Calculated properties

Q: What does vdW-DF-C09 give for orthorhombic NiCdO4 [Amm2] (under 15 GPa)?
A: The average DOS within approximately ±0.2 eV of the Fermi level is 0.486 states/eV per atom and the largest atomic spin magnetic moment is 0.003 μ_B.

Task: estimate the DFT (PBE) result for EuGe2-type CaSi2 [P-3m1].
Answer: average DOS within approximately ±0.2 eV of the Fermi level 0.181 states/eV per atom and average Fermi velocity 6.355 10⁵ m/s

Task: estimate the PW91 result for trigonal Hg2STe [P3m1] (-2% uniaxial deformation along [0001]).
Answer: strain energy 2.262 meV atom⁻¹ and uniaxial tensile stress (negative in compression) -1.089 GPa

Task: estimate the DFT (r2SCAN) result for In2GaAl3P6 [P-4m2] (-3% biaxial strain in the (110) plane) (remark: doubtful).
Answer: me* 0.35 m₀

Q: What does DFT (r2SCAN) give for tetragonal Ba2CaWO6 [I4/m] (-3% (110) biaxial strain) (remark: doubtful)?
A: The hole conductivity effective mass (directional harmonic mean) is 2.663 m₀.

Task: estimate the DFT (PBEsol) result for orthorhombic HgGeSe2 [Pmn2_1] (-1.2% (001) biaxial strain) (remark: doubtful: the gap is so narrow that the bands may be crossed or inverted).
Answer: computed band gap 0.14 eV

Q: What does DFT (PBEsol) give for rhombohedral PbHg4SeTe4 [R3m]?
A: The computed band gap is 0.00 eV.

Task: estimate the DFT (PBE) result for tetragonal TiTaO4 [P-4m2].
Answer: average DOS within approximately ±0.2 eV of the Fermi level 0.693 states/eV per atom, spin polarisation of the electronic states near the Fermi level 83.68 % and largest atomic spin magnetic moment 0.554 μ_B

Task: estimate the DFT (PBE) result for CuFeSn2O6 [R3].
Answer: largest atomic spin magnetic moment 3.674 μ_B

Task: estimate the PET-MAD-S 1.6 (machine-learned potential) result for Mg2CdZnO4 [P4/mmm] (at 6 GPa).
Answer: mean atomic volume 10.3 Å³ per atom

Q: What does PBE+U give for monoclinic NaFeF4 [P2_1/c]?
A: The ΔEf is -2.82 eV atom⁻¹.

Q: What does DFT (PBE) give for orthorhombic MgZn2O3 [Cmc2_1] (+1.5% (001) biaxial strain)?
A: The me* is 0.23 m₀.

Task: estimate the DFT (PBE) result for trigonal NbSiC2 [P3m1].
Answer: mean atomic volume 12.4 Å³ per atom

Task: estimate the WC result for tetragonal ZrMoN2 [P4/mmm] (remark: doubtful: it includes the strain energy of another functional's geometry).
Answer: ΔEf -1.08 eV atom⁻¹

Q: What does MACE-MPA-0 (machine-learned potential) give for orthorhombic Pb3CdSn2S6 [Cmmm] (+1.5% (100) biaxial strain)?
A: The strain energy is 3.937 meV atom⁻¹ and the ⟨σ∥⟩ (tension positive) is 1.566 GPa.

Q: What does GW (G0W0 from PBE) give for hexagonal PbBr2 [P6_3mc]?
A: The computed band gap is 3.55 eV.
Experiment gives PbBr2 (Pnma) a band gap of 4.1 eV (8 K, two-photon excitation spectroscopy).